First-principles data

## Y2Mn2Se7 in Fd-3m
GGA-PBEsol results
remark: not the ground state
crystal density: 5.610 g/cc
avg. NN distance r_NN: 2.533 Å
a: 12.58 Å
mean first-shell distance ⟨R⟩ for the Se site: 2.527 Å

## Ba3HfSn2O9 in P4/mmm, at the lattice parameters of Sr3HfSn2O9
GGA-PBEsol results
avg. NN distance r_NN: 2.202 Å
average distance from the Ba site to its 12 nearest neighbors: 2.881 Å

## Pd in Fm-3m, at 6 GPa
GGA-PBE results
density of electronic states g(E) within roughly 0.2 eV on either side of the Fermi level: 2.187 states/eV per atom
mean carrier speed at the Fermi energy: 2.875 10⁵ m/s

## zinc-blende CdSe in F-43m, -1.5% uniaxial strain along [001]
bond-order (force field) results
strain energy: 0.733 meV per atom
uniaxial tensile stress (negative in compression): -0.548 GPa

## ordered NiGe0.5Si0.5 in P21/m, +2.4% strain applied along the [100] axis
CHGNet 0.3.0 (machine-learned potential) results
strain energy: 1.297 meV per atom
uniaxial tensile stress (negative in compression): 1.364 GPa

## Al3P2As in I-4m2
PET-OMAD-S (machine-learned potential) results
elastic stiffness constant C44: 52.55 GPa
ν_H: 0.280
Vickers hardness H_V from an empirical formula: 6.059 GPa
longitudinal acoustic velocity (polycrystalline average): 6.803 km s⁻¹
v_t (polycrystal): 3.760 km s⁻¹
elastic Debye temperature θ_D: 450.4 K

## Ge2Si in I-4m2, under biaxial strain of +2% in the (110) plane
PET-MAD-S 1.6 (machine-learned potential) results
strain energy: 6.420 meV per atom
average in-plane stress (tensile positive): 2.286 GPa

## HfNiSn half-Heusler
GGA-PBEsol results
softest optical mode frequency at q = 0 (negative if unstable): 173.1 cm⁻¹

## PdNi5Al6 in C2/m, under biaxial strain of -1.5% in the (010) plane
GGA-PBEsol results
first-shell Ni bond distance (max.): 2.527 Å
ε_⊥ (normal to the (010) plane): 2.252 %

## CoNiSe2 in P-3m1, (0001) in-plane biaxial strain of +2%, no out-of-plane cell relaxation
r²SCAN results
density of electronic states g(E) within roughly 0.2 eV on either side of the Fermi level: 0.816 states/eV per atom
mean carrier speed at the Fermi energy: 3.305 10⁵ m/s

## GaAlBN3 in P3m1, P = 8 GPa
PBE+SOC results
theoretical smallest direct gap: 3.488 eV

## anatase-type ZrO2, -1% strain applied along the [001] axis
GGA-PBE results
theoretical smallest direct gap: 3.986 eV
observed: unstrained ZrO2 (monoclinic, P21/c): smallest direct gap = 5.3 eV (electron energy loss spectroscopy)

## GeSi2O6 in C222
PET-OMat-S (machine-learned potential) results
volume: 14.9 Å^3/atom

## MgO, under biaxial strain of +0.8% in the (111) plane
GGA-PBEsol results
volume: 9.5 Å^3/atom
observed: unstrained MgO (Fm-3m): volume = 9.33 Å³/atom (298 K, diffraction)

## NaAsSeTe in R3m
GGA-PBEsol results
bulk modulus: 39 GPa

## ordered Ga0.5In0.5N in Pmn21, Pm-ordered, unlike-pair fraction 50%
revPBE results
remark: doubtful: it includes the strain energy of another functional's geometry
energy relative to the P3m1 ordering: -18.16 meV per atom